First-principles data

[HSE06 with independent particles] Ba2AgF8 (Immm): HSE06 Abbe number = 11.2, ε_∞ (HSE06-IPA) = 2.97, linear absorption coefficient at a wavelength of 193 nm from HSE06 hybrid-functional bands = 46.30 per μm
[r2SCAN] Ba2BiAlTe5 (Pnma): incompressibility = 24 GPa
[r2SCAN] Y4NiN3 (Cmcm): density ρ = 5.96 g cm⁻³, ΔE vs. competing phases = 37 meV/atom, cohesive energy = 5.96 eV/atom, density of states at the Fermi level = 0.23 per eV per atom
[Boltzmann equation in PET-MAD, on a structure that the potential relaxed and DFT didn't] Al2SiO5 (P-1), temperature: 600: mean lattice thermal conductivity κ_L at 600 K (BTE, machine learning potential) = 9.80 W/m·K, phonon thermal conductivity in the direction of highest conductivity at 600 K from Boltzmann transport calculations with an ML potential = 11.05 W/m·K, Boltzmann-transport lattice thermal conductivity κ_l along the poorest-conducting direction at 600 K from a machine-learned force field = 8.92 W/m·K, ratio of maximum to minimum directional lattice thermal conductivity at 600 K from the Boltzmann transport equation with a machine learning interatomic potential = 1.24, MLIP-BTE average κ_lat at 600 K with no isotope scattering = 9.81 W/m·K, average phonon linewidth-to-frequency ratio at 600 K from the Boltzmann transport equation with a machine-learned interatomic potential = 1.98 %
[r²SCAN+rVV10] orpiment (arsenic trisulfide), temperature: 300: lattice thermal conductivity along [001] at 300 K obtained by solving the BTE with r2SCAN force constants = 5.72 W/m·K; vs lab value: As2S3 (amorphous, glass): thermal conductivity 0.17 W/(m K)
[HSEsol] Al3BS6 (P6_3): calculated min. direct gap = 4.01 eV, density ρ = 2.11 g cm⁻³, ΔE vs. competing phases = 66 meV/atom
[r2SCAN] Zr3Ti2NbO (Fd-3m): density ρ = 6.51 g cm⁻³, ΔE vs. competing phases = 53 meV/atom, cohesive energy = 5.94 eV/atom, density of states at the Fermi level = 1.08 per eV per atom
[r²SCAN+rVV10] LaSc2Te4 (Cmcm): maximum phonon frequency ω_max at the Gamma point (no NAC) = 224 cm⁻¹, wavenumber of the softest optical phonon = -27 cm⁻¹
[rev-vdW-DF2] lithium nitrate (R-3c): average volume per atom = 9.6 Å^3/atom
[r²SCAN+rVV10] Ba6CoSc2Ta3O18 (P-6m2), (10-13) surface, no spin (remark: may be polar): E_surf = 1.70 J m-2
[r²SCAN+U] BCAO (R-3): average volume per atom = 13.1 Å^3/atom; vs lab value: volume 13.08 Å³/atom (293 K, diffraction)
[r²SCANh] bismuth pyrotitanate (Cc): net spin moment = 0.00 μ_B/atom
[HSE06] ZnGa2GeN4 (I-42m): calculated band gap = 2.99 eV; vs lab value: ZnGa2GeN4 (alloy, P63mc): band gap 3.02 eV
[r2SCAN] gallium(110) surface (Pnnm): work function = 4.18 eV; vs lab value: Ga (Cmce): work function 4.26 eV
[r2SCAN] PtBeGe(331) surface (F-43m): E_surf = 0.97 J m-2
[r²SCAN+rVV10] GaAsHI (P3m1): average volume per atom = 24.6 Å^3/atom